r2SCAN+rVV10 gives Fe2Rh3Pt2 (space group C2/m) (remark: not the ground state) an electronic DOS in a window of about ±0.2 eV centered on the Fermi energy of 0.886 states/eV per atom, a spin polarisation of the electronic states near the Fermi level of -2.59 % and a largest local spin magnetic moment μ_spin of 3.443 μB. PBEsol+SOC predicts that CaFeOTe (space group P21/m) (-2% biaxial strain in the (001) plane) has a total magnetic moment per atom of 0.00 μB/atom. DFT-HSE06 predicts that AlLuPd (space group Pnma) has an electronic DOS in a window of about ±0.4 eV centered on the Fermi energy of 0.356 states/eV per atom. SevenNet-0 (machine-learned potential) predicts that Al2SSe2 (space group I4_1md) has a lowest ω_opt(Γ) (< 0 if imaginary) of 61.96 1/cm. DFT-PBEsol predicts that AsBaHfO8P (space group Cm) (+1.6% equibiaxial strain in (100)) (remark: doubtful) has a m_e* of 0.74 m0. DFT-PBEsol predicts that CaO5Si2 (space group Cmcm) has an E_form of -2.82 eV atom⁻¹. When CaO5Si2 (P-1) is measured, the formation enthalpy is -3.217 eV per atom (by high-temperature oxide melt calorimetry). DFT-PBEsol gives MgSn2Bi2 (space group Cmc21) a calculated energy band gap of 0.00 eV. DFT-r2SCAN predicts that AlBa2Zn7 (space group P-4m2) has an electronic DOS in a window of about ±0.2 eV centered on the Fermi energy of 0.577 states/eV per atom. SevenNet-l3i5 (machine-learned potential) gives MoPt7 (space group P-6m2) a volume per atom of 15.7 A^3/atom. PET-OMat-S (machine-learned potential) predicts that Y3Fe2Co6Ni (space group R-3m) has an E_form of -0.19 eV atom⁻¹. mBEEF predicts that CuNb4Te8 (space group F-43m) (cell parameters taken from V4CuTe8) has an electronic DOS in a window of about ±0.4 eV centered on the Fermi energy of 0.768 states/eV per atom. HSE06+D3 gives C8H6O4S2W (space group P-1) a m_e* of 3.08 m0. DFT-HSE06 gives Ba9Ge4O (space group I4/m) (uniaxially strained by +1.5% along [001], zero transverse strain) a calculated smallest valence-to-conduction band gap at the same k-point of 0.517 eV, a strain energy of 1.214 meV per atom and a tension-positive uniaxial stress of 0.796 GPa. DFT (LDA) gives CoHgNi2 (space group P4/mmm) (cell parameters taken from CoNi2Zn) a total magnetic moment per atom of 0.59 μB/atom. DFT-HSE06 gives Bi3Hg4Rb (space group P4/mmm) (remark: doubtful) an electronic DOS in a window of about ±0.2 eV centered on the Fermi energy of 0.305 states/eV per atom. DFT-r2SCAN gives CMoW2 (space group Cmcm) an electronic DOS in a window of about ±0.2 eV centered on the Fermi energy of 0.513 states/eV per atom.